Crystal, Symmetry, Case, measured, Theory, Remark, Electron affinity [eV]
1T-tin disulfide, -, "ultrathin sheet, 1 ML", "SnS2 (P-3m1): electron affinity = 4.16 eV (single crystal, 300 K, slight surface contamination, possible band bending, XPS and IPES)", HSE06@PBE, -, 4.91
MgZr2O5, Cmcm, "(001) surface, 5.2 Å film", -, PBE+rVV10L, -, 2.02
bismuth telluride, -, ultrathin sheet, -, LAK, -, 4.21
orthorhombic germanium selenide, -, "ultrathin sheet, number of layers: 2", GeSe (Pnma): electron affinity = 4.27 eV (ionisation energy less the band gap), rev-vdW-DF2, -, 3.73
AuCuIn2O4(010), "C2/m, monoclinic", film thickness 6.6 Å, -, DFT-PBEsol, -, 4.51
TiGeO4(010), "Cmmm, orthorhombic", film thickness 12.9 Å, -, DFT (LDA), -, 6.81
SnPtS4, -, ultrathin sheet, -, DFT-PBEsol, -, 4.74
Ga2Al3As5(11-20), "Cm, monoclinic", film thickness 6.0 Å, -, SCAN, -, 4.92
SrPbCl4, -, "thin (11-20)-oriented layer, ≈8-Å-thick layer, film plane {110} in the underlying cubic frame, outermost Pb exchanged for Hg", -, DFT (r2SCAN), -, 3.89
hexagonal diamond Si, P63/mmc, "(10-10) surface, 16.7 Å film, hydrogen-capped", -, DFT-PBEsol, -, 3.90
MgCoO2(100), "Pmn21, orthorhombic", film thickness 6.6 Å, -, PBE+U, not the ground state, 2.98
α-SnSe, Pnma, "sheet, 4 layers", "SnSe (orthorhombic (GeS-type, Pnma)): electron affinity = 4.03 eV ((100) face, photoemission plus optical absorption)", HSE06@PBE, -, 3.52